{"compound": "MnSe", "space_group": "I-4m2", "expt.": "MnSe (cubic, Fm-3m): Debye temperature 360 K", "method": "MACE-MPA-0+D3(BJ) (machine-learned potential)", "remark": "doubtful", "G_Hill [GPa]": 9.50, "E_Hill [GPa]": 26.28, "VRH Poisson's ratio": 0.383, "longitudinal wave velocity of the polycrystalline aggregate [km s⁻¹]": 3.380, "vt (polycrystal) [km s⁻¹]": 1.470, "Debye temperature (elastic) [K]": 168.4}
{"compound": "epsilon-FeSi", "space_group": "P213", "expt.": "shear modulus 116.5 GPa (ultrasonic interferometry with synchrotron X-rays), Young's modulus 312 GPa (polycrystal, 273 K, flexural resonance), C11 316.7 GPa (single crystal, 300 K), C12 113 GPa (single crystal, 300 K), C44 125.2 GPa (single crystal, 300 K)", "method": "PBE", "G_Hill [GPa]": 139.2, "E_Hill [GPa]": 344.7, "elastic stiffness constant C11 [GPa]": 382.2, "elastic stiffness constant C12 [GPa]": 138.3, "elastic stiffness constant C44 [GPa]": 152.0}
{"compound": "2H-AlN", "expt.": "shear modulus 126 GPa (ceramic, hot-pressed), Young's modulus 345 GPa (hexagonal), C11 410 GPa, C12 149 GPa, C13 100 GPa (wurtzite, 300 K)", "method": "r2SCAN", "G_Hill [GPa]": 133.8, "E_Hill [GPa]": 331.8, "elastic stiffness constant C11 [GPa]": 412.1, "elastic stiffness constant C12 [GPa]": 139.7, "elastic stiffness constant C13 [GPa]": 105.8}
{"compound": "Ga4AlP2Sb3", "space_group": "R3m", "method": "PET-OMat-S (machine-learned potential)", "G_Hill [GPa]": 31.41, "E_Hill [GPa]": 78.65, "elastic stiffness constant C11 [GPa]": 97.71, "elastic stiffness constant C12 [GPa]": 33.45, "elastic stiffness constant C13 [GPa]": 25.00, "elastic stiffness constant C33 [GPa]": 113.7}
{"compound": "ZnSnAl4O8", "space_group": "C2/m", "method": "SevenNet-l3i5 (machine-learned potential)", "G_Hill [GPa]": 64.54, "E_Hill [GPa]": 171.6, "VRH Poisson's ratio": 0.330, "longitudinal wave velocity of the polycrystalline aggregate [km s⁻¹]": 7.452, "vt (polycrystal) [km s⁻¹]": 3.756, "Debye temperature (elastic) [K]": 565.7}
{"compound": "SrGa3", "space_group": "Pm-3m", "method": "PBE", "G_Hill [GPa]": 26.55, "E_Hill [GPa]": 64.53, "elastic stiffness constant C11 [GPa]": 66.28, "elastic stiffness constant C12 [GPa]": 23.53, "elastic stiffness constant C44 [GPa]": 30.69, "VRH Poisson's ratio": 0.215}
{"compound": "W6PtAl", "space_group": "Pm-3", "method": "MACE-MPA-0 (machine-learned potential)", "G_Hill [GPa]": 121.8, "E_Hill [GPa]": 324.8, "elastic stiffness constant C11 [GPa]": 550.0, "elastic stiffness constant C12 [GPa]": 213.3, "elastic stiffness constant C44 [GPa]": 97.83}
{"compound": "GaAlAs2", "space_group": "Pmn21", "system": "on the lattice of GaAlP2", "method": "MACE-MPA-0+D3(BJ) (machine-learned potential)", "G_Hill [GPa]": 29.67, "E_Hill [GPa]": 82.34, "VRH Poisson's ratio": 0.388, "longitudinal wave velocity of the polycrystalline aggregate [km s⁻¹]": 5.654, "vt (polycrystal) [km s⁻¹]": 2.421, "Debye temperature (elastic) [K]": 299.0}
{"compound": "In5ScN6", "space_group": "P31m", "method": "PET-OMat-S (machine-learned potential)", "G_Hill [GPa]": 53.97, "E_Hill [GPa]": 141.0, "elastic stiffness constant C11 [GPa]": 198.5, "elastic stiffness constant C12 [GPa]": 91.27, "elastic stiffness constant C13 [GPa]": 79.94, "elastic stiffness constant C33 [GPa]": 193.2}
{"compound": "Sb3Ga3P2As4", "space_group": "Cm", "method": "PET-OMat-S (machine-learned potential)", "G_Hill [GPa]": 27.74, "E_Hill [GPa]": 69.54, "VRH Poisson's ratio": 0.253, "longitudinal wave velocity of the polycrystalline aggregate [km s⁻¹]": 4.028, "vt (polycrystal) [km s⁻¹]": 2.316, "Debye temperature (elastic) [K]": 261.7}
{"compound": "RuCoIrSi6", "space_group": "P3m1", "method": "PET-OMat-S (machine-learned potential)", "G_Hill [GPa]": 41.64, "E_Hill [GPa]": 115.2, "elastic stiffness constant C11 [GPa]": 212.4, "elastic stiffness constant C12 [GPa]": 116.2, "elastic stiffness constant C13 [GPa]": 157.3, "elastic stiffness constant C33 [GPa]": 214.7}
{"compound": "In2SeS", "space_group": "P-6m2", "method": "PET-OMAD-S+D3(BJ) (machine-learned potential)", "G_Hill [GPa]": 19.24, "E_Hill [GPa]": 49.17, "elastic stiffness constant C11 [GPa]": 72.23, "elastic stiffness constant C12 [GPa]": 29.79, "elastic stiffness constant C13 [GPa]": 20.35, "elastic stiffness constant C33 [GPa]": 53.27}
{"compound": "Mn3Fe3Pb2", "space_group": "P-6m2", "method": "PET-OMat-S (machine-learned potential)", "G_Hill [GPa]": 40.10, "E_Hill [GPa]": 98.22, "elastic stiffness constant C11 [GPa]": 105.0, "elastic stiffness constant C12 [GPa]": 34.62, "elastic stiffness constant C13 [GPa]": 31.09, "elastic stiffness constant C33 [GPa]": 133.6}
{"compound": "Sr2PbZrO6", "space_group": "Fm-3m", "method": "MACE-MPA-0 (machine-learned potential)", "G_Hill [GPa]": 65.93, "E_Hill [GPa]": 170.7, "elastic stiffness constant C11 [GPa]": 259.1, "elastic stiffness constant C12 [GPa]": 78.17, "elastic stiffness constant C44 [GPa]": 53.25, "VRH Poisson's ratio": 0.294}
{"compound": "Ba2WReO6", "space_group": "Fm-3m", "method": "CHGNet 0.3.0 (machine-learned potential)", "G_Hill [GPa]": 15.13, "E_Hill [GPa]": 43.82, "elastic stiffness constant C11 [GPa]": 145.3, "elastic stiffness constant C12 [GPa]": 136.2, "elastic stiffness constant C44 [GPa]": 31.74, "VRH Poisson's ratio": 0.448}
{"compound": "TaWMoP3", "space_group": "Cm", "method": "PET-MAD-S 1.6 (machine-learned potential)", "G_Hill [GPa]": 117.9, "E_Hill [GPa]": 296.2}
{"compound": "GaAl2N3", "space_group": "I-4m2", "method": "PET-OMat-S (machine-learned potential)", "G_Hill [GPa]": 117.6, "E_Hill [GPa]": 290.5, "elastic stiffness constant C11 [GPa]": 372.0, "elastic stiffness constant C12 [GPa]": 41.24, "elastic stiffness constant C13 [GPa]": 136.3, "elastic stiffness constant C33 [GPa]": 275.6}
{"compound": "LiGaTe2", "space_group": "R3m", "method": "PET-OMat-S (machine-learned potential)", "G_Hill [GPa]": 10.47, "E_Hill [GPa]": 27.44, "elastic stiffness constant C11 [GPa]": 45.60, "elastic stiffness constant C12 [GPa]": 23.11, "elastic stiffness constant C13 [GPa]": 10.96, "elastic stiffness constant C33 [GPa]": 38.78}
{"compound": "ordered Sn0.5Ge0.25Si0.25", "space_group": "R3m", "method": "PBEsol", "remark": "doubtful", "G_Hill [GPa]": 33.42, "E_Hill [GPa]": 83.81, "elastic stiffness constant C11 [GPa]": 106.3, "elastic stiffness constant C12 [GPa]": 37.84, "elastic stiffness constant C13 [GPa]": 26.64, "elastic stiffness constant C33 [GPa]": 116.2}
{"compound": "Ca6As2Cl3Br3", "space_group": "Pmmm", "method": "PET-OMAD-S (machine-learned potential)", "G_Hill [GPa]": 25.22, "E_Hill [GPa]": 62.30, "total energy with respect to the P-4m2-ordered phase [meV per atom]": 2.862}
{"compound": "CaMg4Sc", "space_group": "P-6m2", "method": "PET-OMat-S (machine-learned potential)", "G_Hill [GPa]": 18.09, "E_Hill [GPa]": 46.36, "elastic stiffness constant C11 [GPa]": 64.26, "elastic stiffness constant C12 [GPa]": 24.42, "elastic stiffness constant C13 [GPa]": 20.44, "elastic stiffness constant C33 [GPa]": 59.53}
{"compound": "ordered Sn0.3Si0.7", "space_group": "R3m", "method": "MACE-MPA-0 (machine-learned potential)", "G_Hill [GPa]": 31.53, "E_Hill [GPa]": 82.98, "elastic stiffness constant C11 [GPa]": 118.3, "elastic stiffness constant C12 [GPa]": 53.67, "elastic stiffness constant C13 [GPa]": 49.52, "elastic stiffness constant C33 [GPa]": 134.9}
{"compound": "TaN", "space_group": "P63mc", "expt.": "TaN (hcp): Young's modulus 575.6 GPa", "method": "PET-OMat-S (machine-learned potential)", "G_Hill [GPa]": 10.28, "E_Hill [GPa]": 30.39, "energy per atom referenced to the P-62m structure [meV per atom]": 434.9, "VRH Poisson's ratio": 0.479, "longitudinal wave velocity of the polycrystalline aggregate [km s⁻¹]": 4.518, "vt (polycrystal) [km s⁻¹]": 0.915}
{"compound": "3C-SiC", "space_group": "F-43m", "expt.": "shear modulus 168.3 GPa (β, cubic), Young's modulus 400 GPa (β, ceramic), C11 390 GPa (cubic), C12 142 GPa (zinc blende (3C, beta), quoted earlier experiment), C44 256 GPa (cubic)", "method": "PBEsol", "G_Hill [GPa]": 185.3, "E_Hill [GPa]": 434.6, "elastic stiffness constant C11 [GPa]": 388.0, "elastic stiffness constant C12 [GPa]": 137.7, "elastic stiffness constant C44 [GPa]": 241.1}
{"compound": "ordered Cd0.8Hg0.2S", "space_group": "P3m1", "method": "Stillinger-Weber (force field)", "G_Hill [GPa]": 37.64, "E_Hill [GPa]": 94.04, "elastic stiffness constant C11 [GPa]": 115.0, "elastic stiffness constant C12 [GPa]": 37.91, "elastic stiffness constant C13 [GPa]": 34.14, "elastic stiffness constant C33 [GPa]": 120.0}
{"compound": "SnS2", "space_group": "Pa-3", "method": "PET-OMat-S (machine-learned potential)", "G_Hill [GPa]": 21.84, "E_Hill [GPa]": 59.43, "elastic stiffness constant C11 [GPa]": 89.11, "elastic stiffness constant C12 [GPa]": 62.12, "elastic stiffness constant C44 [GPa]": 30.16, "VRH Poisson's ratio": 0.361}
{"compound": "zinc blende Si0.5Ge0.5", "method": "PBEsol", "G_Hill [GPa]": 57.18, "E_Hill [GPa]": 138.8, "energy per atom referenced to the Cm structure [meV per atom]": -8.78}
{"compound": "NaCu2", "space_group": "Fd-3m", "method": "MACE-MPA-0 (machine-learned potential)", "G_Hill [GPa]": 27.36, "E_Hill [GPa]": 70.57, "elastic stiffness constant C11 [GPa]": 87.66, "elastic stiffness constant C12 [GPa]": 39.97, "elastic stiffness constant C44 [GPa]": 30.00, "VRH Poisson's ratio": 0.289}
{"compound": "GaNbO4", "space_group": "Cmmm", "method": "PET-OMat-S (machine-learned potential)", "G_Hill [GPa]": 92.52, "E_Hill [GPa]": 235.4, "highest Gamma-point phonon wavenumber of the calculated cell [cm⁻¹]": 771.0}
{"compound": "Hf2Ti2C3N", "space_group": "R-3m", "method": "PET-OMAD-S (machine-learned potential)", "G_Hill [GPa]": 176.9, "E_Hill [GPa]": 425.5, "elastic stiffness constant C11 [GPa]": 465.6, "elastic stiffness constant C12 [GPa]": 120.4, "elastic stiffness constant C13 [GPa]": 130.8, "elastic stiffness constant C33 [GPa]": 452.5}
{"compound": "YGa3", "space_group": "Pm-3m", "method": "MACE-MPA-0 (machine-learned potential)", "G_Hill [GPa]": 40.62, "E_Hill [GPa]": 100.2, "elastic stiffness constant C11 [GPa]": 107.3, "elastic stiffness constant C12 [GPa]": 40.14, "elastic stiffness constant C44 [GPa]": 46.12, "VRH Poisson's ratio": 0.233}
{"compound": "rock-salt HfN", "space_group": "Fm-3m", "expt.": "shear modulus 202 GPa (cubic), Young's modulus 530 GPa (fcc), C11 679 GPa (295 K, neutron scattering), C12 119 GPa (rock salt), C44 150 GPa (295 K, neutron scattering), Poisson's ratio 0.25 (cubic)", "method": "PET-OMat-S (machine-learned potential)", "G_Hill [GPa]": 135.6, "E_Hill [GPa]": 345.4, "elastic stiffness constant C11 [GPa]": 522.8, "elastic stiffness constant C12 [GPa]": 120.7, "elastic stiffness constant C44 [GPa]": 103.6, "VRH Poisson's ratio": 0.274}